Calculated properties

* trigonal nickel disulphide [P3̄m1]: rVV10 volume per atom 16.2 Å³/atom [experiment: NiS2 (Pa-3): volume 15.33 Å³/atom (diffraction)]
* Sr2SbSnP [P21/m]: HSE06 computed energy band gap 0.83 eV
* cubic AlInPdRu [F4̄3m]: HSE06 (remark: without LO-TO splitting) top zone-centre optical mode 243 cm^-1
* D022 GeMn₃: r²SCAN (remark: not the ground state; doubtful) lattice constant a 3.677 Å, lattice constant c 7.338 Å, density ρ 7.948 g/cm^3, mean NN distance 2.597 Å [experiment: a = 3.816 Å (D0_22, composition Mn3.4Ge, fct subcell)]
* orthorhombic AsAu₂O₈PSr₂ [Amm2]: MACE-MPA-0 (machine-learned potential) volume per atom 15.3 Å³/atom
* orthorhombic GeSn [Imm2], [010]–[100] shear strain: +1.12%: PBEsol computed energy band gap 0.00 eV
* chalcopyrite copper aluminum selenide: HSE06 lowest optical-branch frequency at the BZ center (negative for an imaginary mode) 63.07 cm^-1
* tetragonal CN₃TaV₃ [P4mm], keeping the TaNb₃CN₃ lattice: r²SCAN (remark: doubtful) magnetic moment 0.31 μB/atom
* tetragonal aluminum monophosphide [P4₂/mnm]: r²SCAN lowest optical-branch frequency at the BZ center (negative for an imaginary mode) 50.63 cm^-1
* orthorhombic H₄InNa [Cmcm]: PBEsol static k value 8.0
* LiHSe [R3m]: PBEsol volume per atom 15.1 Å³/atom
* TiPtAl [P63/mmc], +2.4% uniaxial strain along [11-20], other dimensions held: rev-vdW-DF2 electronic DOS in a window of about ±0.2 eV centered on the Fermi energy 0.707 states/eV per atom
* Li6H5F [C2/m]: PBEsol average distance from F to its 6 nearest neighbors 1.984 Å, average distance from H to its 6 nearest neighbors 1.998 Å
* Ga2Al3As5 [R3m], on the lattice of Ga2Al3P5: SG4 computed smallest direct gap 1.675 eV
* orthorhombic GeLi₂SSe₂ [Cmc2₁]: PET-OMat-S (machine-learned potential) bulk modulus B 30 GPa
* TlK2InCl4 [P2/m]: r²SCAN heat of formation -1.64 eV/atom
* NbSi3C3Sn [Pm]: r²SCAN electronic DOS in a window of about ±0.2 eV centered on the Fermi energy 0.316 states/eV per atom
* α-BiO₅PbV, P = 10 GPa: r²SCAN static k value 26.0
* ZrRu2Zn [P4/mmm]: HSE12s elastic tensor component C13 139.8 GPa, elastic tensor component C33 323.2 GPa, elastic tensor component C44 94.53 GPa, polycrystalline Poisson's ratio ν (Hill average) 0.306, longitudinal sound velocity vl (polycrystalline) 5.645 km s⁻¹, isotropic aggregate VS 2.986 km s⁻¹
* Cs2KRbPt2C4 [Cm]: HSE12+SOC bulk modulus B 37 GPa
* trigonal C₂Sc₃ [P3̄m1]: LDA electronic DOS in a window of about ±0.2 eV centered on the Fermi energy 0.527 states/eV per atom
* tetragonal Ag₂AuIn [P4/mmm]: r²SCAN heat of formation -0.11 eV/atom
* rhombohedral AuLaPd₂ [R3m]: OFR2 computed energy band gap 0.00 eV
* tetragonal GaHg₂Y₃ [P4/mmm]: HSE12s volume per atom 24.9 Å³/atom
* monoclinic As2Se3 [P21/c], -1% uniaxial strain along [001]: r²SCAN+D3(BJ) longest As bond length in the first coordination shell 2.443 Å, average transverse strain 0.367 %
* tetragonal Cu₂InMg₃ [P4/mmm], -1.5% (001) biaxial strain: PET-MAD-S 1.6 (machine-learned potential) strain-induced change in total energy 1.595 meV per atom, mean in-plane stress σ∥ (positive = tensile) -0.989 GPa
* tetragonal Ag₂AlBS₄ [I4̄]: optB88-vdW volume per atom 19.3 Å³/atom
* cubic As₂Mg₆NP [Fm3̄m]: r²SCAN+rVV10 hole effective mass (harmonic mean over directions) 0.221 m₀
* cubic N₂PTl [Fd3̄m]: PBEsol (remark: doubtful) hole effective mass (harmonic mean over directions) 0.723 m₀
* tetragonal Cu₈Ni [I4/mmm]: r²SCAN computed energy band gap 0.00 eV
* rhombohedral GaHf₂Mn₃ [R3̄m]: r²SCAN lowest optical-branch frequency at the BZ center (negative for an imaginary mode) 112.1 cm^-1
* rhombohedral AsGa₄NP₂ [R3m], P = 6 GPa: SCAN electronic DOS in a window of about ±0.2 eV centered on the Fermi energy 0.045 states/eV per atom